With r2SCAN, we obtain for GePb3C3Sn (Pmm2) a D(E) averaged from about 0.2 eV below to about 0.2 eV above E_F of 0.152 states/eV per atom.
Calculations on CdCuO2 (P4/mmm) with rev-vdW-DF2 yield a D(E) averaged from about 0.2 eV below to about 0.2 eV above E_F of 0.193 states/eV per atom and a mean carrier speed at the Fermi energy of 6.138 10⁵ m/s.
With r2SCAN, we obtain for ordered TlGaSe0.5Te1.5 (Pmm2) (under an applied pressure of 4.5 GPa) a D(E) averaged from about 0.2 eV below to about 0.2 eV above E_F of 0.264 states/eV per atom.
With PBE, we obtain for CoNiGeSi (Pmm2) (+2.4% [001] uniaxial strain) (remark: doubtful: it relaxed to a cell whose proportions differ from the given one's by over 8%) a D(E) averaged from about 0.2 eV below to about 0.2 eV above E_F of 0.577 states/eV per atom, a mean carrier speed at the Fermi energy of 2.907 10⁵ m/s, a strain energy E_s of 5.582 meV/atom and a uniaxial stress (tension positive) of 5.748 GPa.
In the lab, NbN (Fm-3m) shows a shear modulus of 165 GPa (Voigt average of elastic constants measured by neutron scattering), a Young's modulus of 400 GPa (sound velocity), a C11 of 608 GPa (295 K, neutron scattering), a C12 of 134 GPa (295 K, neutron scattering) and a C44 of 117 GPa (295 K, neutron scattering). With PBE, we obtain for niobium(III) nitride (NbN) (Fm-3m) a D(E) averaged from about 0.2 eV below to about 0.2 eV above E_F of 0.497 states/eV per atom, a shear modulus (VRH average) of 128.2 GPa, a Young's modulus (Voigt–Reuss–Hill average) of 338.3 GPa, an elastic stiffness c11 of 658.0 GPa, an elastic stiffness c12 of 139.1 GPa and an elastic stiffness c44 of 76.58 GPa.
Calculations on ordered Hf0.5Ti0.5N (Pmmn) (-1.5% isotropic strain within the (001) plane) with r2SCAN yield a D(E) averaged from about 0.2 eV below to about 0.2 eV above E_F of 0.348 states/eV per atom.
Calculations on Fe5Pt3Ni2 (P4/mmm) with TPSS yield a D(E) averaged from about 0.2 eV below to about 0.2 eV above E_F of 0.646 states/eV per atom, an electron spin polarization in an energy window around E_F of -50.62 % and a largest local spin magnetic moment μ_spin of 2.976 Bohr magnetons.
Calculations on SnMoSe4 (P3m1) (on the lattice of SnMoS4) with rev-vdW-DF2 (remark: doubtful) yield a D(E) averaged from about 0.2 eV below to about 0.2 eV above E_F of 0.218 states/eV per atom.
Calculations on HfTiSi2 (P21/m) (-1.2% biaxial strain in the (001) plane) with PBEsol yield a D(E) averaged from about 0.2 eV below to about 0.2 eV above E_F of 0.275 states/eV per atom, a strain energy E_s of 4.371 meV/atom and a mean in-plane normal stress in the tension-positive convention of -3.571 GPa.
With PBE, we obtain for VMnNiGe (F-43m) (under an applied pressure of 16 GPa) a D(E) averaged from about 0.2 eV below to about 0.2 eV above E_F of 0.784 states/eV per atom, a mean carrier speed at the Fermi energy of 1.592 10⁵ m/s, an electron spin polarization in an energy window around E_F of 20.15 % and a largest local spin magnetic moment μ_spin of 0.585 Bohr magnetons.
With PBE, we obtain for CoCu (P-6m2) a D(E) averaged from about 0.2 eV below to about 0.2 eV above E_F of 0.882 states/eV per atom, a mean carrier speed at the Fermi energy of 3.490 10⁵ m/s, an electron spin polarization in an energy window around E_F of -63.07 % and a largest local spin magnetic moment μ_spin of 1.681 Bohr magnetons.
Calculations on IrRh2NiAl4 (Pmm2) with PBEsol yield a D(E) averaged from about 0.2 eV below to about 0.2 eV above E_F of 0.416 states/eV per atom.
Calculations on TaC2 (P6/mmm) (in the TaB2 lattice) with LDA yield a D(E) averaged from about 0.2 eV below to about 0.2 eV above E_F of 0.466 states/eV per atom and a mean carrier speed at the Fermi energy of 8.040 10⁵ m/s.
Calculations on Ir3Ga (Pm-3m) with AM05 yield a D(E) averaged from about 0.2 eV below to about 0.2 eV above E_F of 1.113 states/eV per atom, a mean carrier speed at the Fermi energy of 3.050 10⁵ m/s, a shear modulus (VRH average) of 100.0 GPa, a Young's modulus (Voigt–Reuss–Hill average) of 270.9 GPa, an elastic stiffness c11 of 380.6 GPa and an elastic stiffness c12 of 275.2 GPa.
With RPBE, we obtain for an ultrathin sheet of ordered ReSSe0.5Te0.5 a D(E) averaged from about 0.2 eV below to about 0.2 eV above E_F of 0.245 states/eV per atom.
With r2SCAN, we obtain for Ga3SbN4 (P-43m) a D(E) averaged from about 0.2 eV below to about 0.2 eV above E_F of 0.220 states/eV per atom.
With PBE, we obtain for BaNiS2 (P4/nmm) (+2% [001] uniaxial strain) a D(E) averaged from about 0.2 eV below to about 0.2 eV above E_F of 0.504 states/eV per atom, a strain energy E_s of 2.328 meV/atom and a uniaxial stress (tension positive) of 1.726 GPa.
Calculations on orthorhombic platinum monosilicide (Pnma) (+1% [100] uniaxial strain) with PBE yield a D(E) averaged from about 0.2 eV below to about 0.2 eV above E_F of 0.235 states/eV per atom.
Calculations on LaAl2Ge2 (P-3m1) (-0.75% isotropic strain within the (0001) plane) with PBE+SOC yield a D(E) averaged from about 0.2 eV below to about 0.2 eV above E_F of 0.374 states/eV per atom.
With rSCAN, we obtain for Cr2AlVSe6 (R3) (in the Cr2AlNbSe6 lattice) (remark: doubtful) a D(E) averaged from about 0.2 eV below to about 0.2 eV above E_F of 0.052 states/eV per atom and an electron spin polarization in an energy window around E_F of 86.12 %.
Measurements on NbB2 (P6/mmm) find a Young's modulus of 637 GPa (298 K). Calculations on AlB2-type niobium diboride (P6/mmm) with PBEsol yield a D(E) averaged from about 0.2 eV below to about 0.2 eV above E_F of 0.326 states/eV per atom, a mean carrier speed at the Fermi energy of 8.357 10⁵ m/s, a shear modulus (VRH average) of 217.5 GPa, a Young's modulus (Voigt–Reuss–Hill average) of 526.5 GPa, an elastic stiffness c11 of 614.6 GPa and an elastic stiffness c12 of 130.6 GPa.
With TPSS, we obtain for Sr2TiRuO6 (P4/mmm) (under an applied pressure of 4.5 GPa) a D(E) averaged from about 0.2 eV below to about 0.2 eV above E_F of 0.305 states/eV per atom, an electron spin polarization in an energy window around E_F of 21.88 % and a largest local spin magnetic moment μ_spin of 0.778 Bohr magnetons.
With vdW-DF-cx, we obtain for MnPtPdNi (Pmmm) a D(E) averaged from about 0.2 eV below to about 0.2 eV above E_F of 0.943 states/eV per atom, a mean carrier speed at the Fermi energy of 3.168 10⁵ m/s, an electron spin polarization in an energy window around E_F of 1.98 % and a largest local spin magnetic moment μ_spin of 3.476 Bohr magnetons.
Calculations on MgCuPCl (R3m) with r2SCAN yield a D(E) averaged from about 0.2 eV below to about 0.2 eV above E_F of 0.252 states/eV per atom and a mean carrier speed at the Fermi energy of 6.447 10⁵ m/s.